DFT results

We ran HSEsol on BaBr<sub>3</sub>Cs (P2<sub>1</sub>/m) and found that its computed direct band gap is 5.35 eV, its crystal density is 3.87 g cm⁻³ and its energy relative to competing phases is 64 meV per atom. When BaBr3Cs (phase not stated) is measured, the density is 3.8 g/cm³ (single crystal, Eu-doped).
We ran r²SCAN on Cs2NbOBr5 (P4/nmm) and found that its net spin moment is 0.00 μB/atom.
We ran r²SCAN on double perovskite CaO<sub>6</sub>ReSr<sub>2</sub> (remark: the magnetic order is undecided) and found that its net spin moment is 0.10 μB/atom.
We ran r2SCAN+rVV10 on C<sub>6</sub>NaSn (P-3m1) and found that its V/N is 13.9 Å³/atom.
We ran r²SCAN on AsCuMg (Pmmn) and found that its V/N is 17.2 Å³/atom. As measured, AsCuMg (P4/nmm) has a volume of 16.31 Å³/atom (diffraction).
We ran GGA-PBE on O<sub>2</sub>RbV (I-42d) and found that its maximum on-site magnetic moment is 1.41 μ_B, its saturation magnetization is 0.33 T, its Fermi-level spin polarization magnitude is 100 % and its FM stabilisation energy against the most favourable competing order is 40 meV per magnetic atom.
When GeMgRh (P4/nmm) is calculated with r²SCAN, the net spin moment is 0.00 μB/atom.
We ran HSE on half-Heusler YNiBi (F-43m) and found that its computed direct band gap is 1.24 eV.